Simulation summary

DFT-PBEsol predicts that In substituting for Zn in LaAuZnAs2 in P3m1 (1 in 9) (remark: doubtful) has an electronic density of states near the Fermi level (within about 0.4 eV) of 0.189 states/eV per atom.
DFT-HSE06 gives RaCd2As2 in No. 164 a calculated lowest direct band-gap energy E_dir of 0.692 eV.
r²SCAN0 gives BaLaNO in No. 26 a calculated widest gap in the density of states around EF of 2.871 eV and a calculated HOMO-LUMO energy gap ΔEHL of 2.871 eV.
PBEsol+DMFT predicts that MnRhCoGe in No. 216 has a largest paramagnetic-state d-shell local moment at long times of 3.679 μ_B and a largest equal-time local magnetic moment of any d shell of 3.813 μ_B.
DFT-PBEsol predicts that a 2D slab of HfNbS2Te2 in No. 10 (thickness of 2 layers) has an electronic density of states near the Fermi level (within about 0.2 eV) of 0.569 states/eV per atom.
DFT-r2SCAN gives a Sn-on-P substitution (Sn_P) in rock-salt InP (1 in every 27 substituted) (remark: doubtful) an electronic density of states near the Fermi level (within about 0.4 eV) of 0.372 states/eV per atom.
SCAN+rVV10 predicts that a (100) slab of VCuAl in No. 129 (7.6 Å thick layer) has an electron work function of 3.9 eV.
DFT-PBEsol gives a (010) slab of Hf2ZrIn3 (~13 Å slab cut parallel to {110} of the tetragonal parent structure, with Ga occupying the outermost In sites) an electronic density of states near the Fermi level (within about 0.2 eV) of 0.691 states/eV per atom.
vdW-DF2 gives a neutral Zn vacancy in Pt6ZnSb in Fm-3m (32-atom cell) an electronic density of states near the Fermi level (within about 0.4 eV) of 0.615 states/eV per atom.
v2-sregTM predicts that a (100) slab of IrAl3 in No. 136 (9.8 Å thick layer) has an electron work function of 4.5 eV.
DFT-PBEsol gives a Zn-on-Mg substitution (Zn_Mg) (4-fold site) in beta′-Mg9Si5 (1 in every 18 substituted) a ΔE_sub of 0.3 eV.
When Ru (hcp, P63/mmc) is measured, the density is 12.4 g/cm³ (298 K). DFT-r2SCAN predicts that Ru in No. 166 has a cell parameter a of 2.699 Å, a lattice parameter c of 19.30 Å, a calculated density of 12.40 g/cm3, a mean nearest-neighbour distance of 2.625 Å and a shortest interatomic distance d_min of 2.599 Å.
DFT-r2SCAN gives a (100) slab of YRhBi2 in No. 129 (4.5 Å thick layer) a mean nearest-neighbour distance of 2.775 Å, a vertical distance between the film's topmost and bottommost nuclei of 3.877 Å and a shortest interatomic distance d_min of 2.627 Å.
DFT (LDA) predicts that a (110) slab of Cs2NaTiF6 in No. 225 (9.3 Å thick layer) has an E_vac − E_VBM of 2.2 eV.
DFT-r2SCAN predicts that Ge substituting for Si (next to 1 Rh, 1 Si and 7 Y) in Y3RhSi3 in P-1 (1 in 12) has a ΔE_sub of -0.2 eV.
DFT-HSE06 predicts that Ga substituting for Pd in TaPd in P4/nmm (1 in 16) (remark: doubtful: it includes the strain energy of another functional's geometry) has a ΔE_sub of 0.7 eV.
DFT-PBEsol predicts that a (100) slab of alpha-ThCl4 (12.9 Å thick layer) has a calculated lowest direct band-gap energy E_dir of 3.835 eV.
DFT-HSE06 gives a (110) slab of Ba5Ag in No. 123 (8.8 Å thick layer) an electron work function of 2.3 eV.
v2-sregTM gives a (110) film of ZrTiCu (about 9 Å thick, with Au for the outermost Cu) an electron work function of 4.1 eV.
BEEF-vdW predicts that MgCu2SiS2Se2 in No. 42 has an average electron effective mass of 0.20 m₀.
DFT-r2SCAN gives a neutral Ti vacancy (V_Ti) in TiPt2Al in No. 123 (32-atom supercell) an electronic density of states near the Fermi level (within about 0.4 eV) of 0.664 states/eV per atom.
SevenNet-0 (machine-learned potential) gives a (11-20) slab of PdCo2NiGe2 in No. 156 (8.0 Å thick layer) a surface energy γ of 1.1 J/m2.
Measurements on bulk BiMnO3 (monoclinic distorted perovskite, C2/c) find a band gap of 0.9 eV (powder, soft X-ray emission and absorption). HISS gives the (100) surface of BiMnO3 in Pnma (8.4 Å film) a calculated band-gap energy of 2.1 eV.
DFT-r2SCAN predicts that Co4ZnAl5 in No. 123 has a cell parameter a of 2.835 Å, a lattice parameter c of 14.81 Å, a calculated density of 6.084 g/cm3, a mean nearest-neighbour distance of 2.458 Å and a shortest interatomic distance d_min of 2.410 Å.
CHGNet 0.3.0 (machine-learned potential) predicts that the (101) surface of ErV2Ga4 in I4/mmm (4.0 Å film) has a surface energy γ of 0.8 J/m2.
r²SCAN+D3(BJ) gives a 2D slab of InGaSe3 in No. 11 (thickness of 3 layers) an average electron effective mass of 0.31 m₀.
DFT (LDA) gives the (110) surface of Ru4RhPt3 in P4mm (3.8 Å film) an electronic density of states near the Fermi level (within about 0.2 eV) of 1.580 states/eV per atom.
r²SCAN+rVV10 predicts that Ta substituting for Hf in HfSnSe2Te2 in P-3m1 (1 in 4) has an electronic density of states near the Fermi level (within about 0.4 eV) of 0.234 states/eV per atom.
DFT-PBEsol gives W2SiC in No. 25 a Debye temperature (elastic) of 393.0 K.
PET-OMAD-S (machine-learned potential) predicts that a (010) slab of Hf3Ti2In in No. 65 (13.2 Å thick layer) has a surface energy γ of 2.0 J/m2.
DFT-PBEsol predicts that Mg3LaY2Ir3 in No. 38 has a ΔEf of -0.6 eV/atom.
DFT-HSE06 gives a (10-10) slab of YIrBi in No. 189 (13.1 Å thick layer) (remark: doubtful: it includes the strain energy of another functional's geometry) a surface energy γ of 1.1 J/m2.